[r2SCAN+rVV10] InSn₂Te₂I(130) slab (#63): surface energy = 0.29 J/m2
[r2SCAN] Nb₄Al₄Si₄C₁₁ (#156): volume = 11.0 Å³/atom
[r2SCAN] magnesium aluminate(110) slab (#74): surface energy = 1.75 J/m2; vs measured: MgAl2O4 (spinel, Fd-3m): mean surface energy 1.8 J/m² (surface enthalpy, derived indirectly, oxide melt solution calorimetry)
[RPBE] inverse perovskite La₃InO(100) slab (remark: on the La2O side of (100), next to La): energy of N2's fragments side by side in RPBE = -2.62 eV
[HSE06] Si₆P₂S₉ (#5): net moment = 0.00 μB/atom
[r2SCAN+rVV10] Ac5AgS4 (P4/mmm): shear modulus = 32 GPa, Young's modulus = 83 GPa
[r2SCAN] Ti2AuN (P4/nmm): bulk modulus = 178 GPa
[r2SCAN] Tm₁₅Co₂₀Ni₁₃ (#216) (remark: 4f moments left out): largest atomic moment = 1.75 μB, magnetisation = 0.41 T, size of the spin polarisation at Fermi level = 55 %, lead of parallel spins over the best other order = 15 meV per magnetic atom
[r2SCAN] Sc₈As₃Se₄ (#12): energy of formation = -1.61 eV/atom
[r2SCAN] Y6Al3O (Cmc21): largest atomic moment = 0.07 μB, magnetisation = 0.03 T, size of the spin polarisation at Fermi level = 9 %
[HSE06] Li₃₁Zr₁₆N₃₁ (#8): theoretical least direct gap = 1.37 eV, theoretical band gap with spin-orbit coupling = 1.30 eV
[r2SCAN+rVV10] SiO2 (I-42d): volume = 14.4 Å³/atom; vs measured: SiO2 (P3121): volume 12.58 Å³/atom (diffraction)
[r2SCAN+rVV10] Na₂Ca₃Co₈Ge₈ (#139): shear modulus = 53 GPa, Young's modulus = 131 GPa
[r2SCAN] BaCu₉Al₄ (#166): density = 6.40 g/cm³, energy above competing phases = 68 meV/atom, cohesive energy = 3.84 eV/atom, states at Fermi level = 0.31 per eV per atom
[r2SCAN+U+rVV10] VO[BO₂F(OH)] (#2): shear modulus = 27 GPa, Young's modulus = 61 GPa
[r2SCAN] HfSn₄O₁₀ (#51): net moment = 0.00 μB/atom
[r2SCAN] Li2MgCdTe2Br2 (Pmc21), (160) surface: surface energy = 0.21 J/m2
[r2SCAN] beta-Ba3Ge4 (P42/mnm): energy of formation = -0.69 eV/atom
[HSE06, as a correction to r2SCAN] PbHf2Ge9O24 (P-31m), (10-14) surface: ionisation energy by HSE06 = 9.03 eV, electron affinity by HSE06 = 5.98 eV
[r2SCAN+rVV10] BeReON2H (R3m), (10-17) surface (remark: may be polar): surface energy = 2.10 J/m2
[r2SCAN] V21C20H (C2/m): net moment = 0.00 μB/atom
[GW (G0W0@r2SCAN)] WBSeS₂ (#160), start: r²SCAN: theoretical band gap = 1.40 eV
[PBEsol] Ni2PtN (Cmcm): net moment = 0.00 μB/atom
[r2SCAN] AlPaS4 (I41/amd): net moment = 0.00 μB/atom